Computed values

| compound | space group | system | lab value | theory | remark | result |
|---|---|---|---|---|---|---|
| Rb2KTeH | P4/mmm | As substituting for Te, 1 in 8 | - | HSE06 | - | computed widest gap near the Fermi level 1.382 eV; computed gap between filled and empty levels 1.254 eV; net spin moment of the cell 1 μB |
| orthorhombic RbLiAg<sub>2</sub>Br<sub>4</sub> | I222, no. 23 | - | - | HISS | - | computed widest gap near the Fermi level 3.225 eV; computed gap between filled and empty levels 3.225 eV |
| orthorhombic InGaSe<sub>2</sub> | Pmm2, no. 25 | - | - | DSH | - | computed widest gap near the Fermi level 1.818 eV; computed gap between filled and empty levels 1.818 eV |
| orthorhombic Al<sub>6</sub>As<sub>5</sub>Sb | C222, no. 21 | neutral As vacancy defect (VAs) (site 2 of 3), 24-site supercell | - | DD-PBE0 | - | computed widest gap near the Fermi level 0.272 eV; computed gap between filled and empty levels 0.000 eV |
| m-LaNbO<sub>4</sub> | - | Sb-for-Nb substitution (SbNb), 1/4 substitution | undoped LaNbO4 (monoclinic fergusonite, C2/c): band gap = 4.35 eV (powder, UV-vis diffuse reflectance) | CAM-B3LYP | doubtful: the cell's symmetry or starting geometry may have kept it from a lower structure | computed widest gap near the Fermi level 8.718 eV; computed gap between filled and empty levels 8.718 eV |
| K3CoN6O12 | Fm-3 | neutral K vacancy (site 1 of 2), 44-atom cell | - | DD-RSH-CAM | - | computed widest gap near the Fermi level 3.124 eV; computed gap between filled and empty levels 1.274 eV; net spin moment of the cell 1 μB; largest spin moment on one atom 0.476 μB |
| dolerophanite (Cu<sub>2</sub>SO<sub>5</sub>) | - | Bi-for-Cu substitution (BiCu) (4-fold site), x_Bi = 25% | - | r²SCAN | - | computed widest gap near the Fermi level 1.298 eV; computed gap between filled and empty levels 0.236 eV |
| LaAlGeO5 | C2/c | neutral germanium vacancy defect (Vac_{Ge}), 48-atom cell | - | r²SCAN | - | computed widest gap near the Fermi level 4.118 eV; computed gap between filled and empty levels 4.118 eV |
| orthorhombic Mg<sub>2</sub>SiO<sub>4</sub> | Cmc2<sub>1</sub>, no. 36 | Sc-for-Mg substitution (ScMg) (4-fold site), 1/12 substitution | undoped Mg2SiO4 (forsterite, Pnma): optical gap = 7.5 eV (single crystal, onset of absorption, possibly excitonic, band gap may be higher, optical transmission) | DD-r2SCANH | - | computed widest gap near the Fermi level 5.807 eV; net spin moment of the cell 1 μB; largest spin moment on one atom 0.805 μB |
| monoclinic Mg<sub>2</sub>CdSe<sub>2</sub>Te | Cm, no. 8 | - | - | MN15 | - | computed widest gap near the Fermi level 3.931 eV; computed gap between filled and empty levels 3.931 eV |
| monoclinic Ge<sub>2</sub>SSe<sub>3</sub> | Cm, no. 8 | - | - | HSE06+D3(BJ) | - | computed widest gap near the Fermi level 1.925 eV; computed gap between filled and empty levels 1.925 eV |
| monoclinic Ga<sub>6</sub>PAs<sub>4</sub>Sb | Cm, no. 8 | neutral Ga vacancy defect (VGa) (site 1 of 6), 36-site supercell | - | HSE06 | - | computed widest gap near the Fermi level 0.303 eV; computed gap between filled and empty levels 0.000 eV |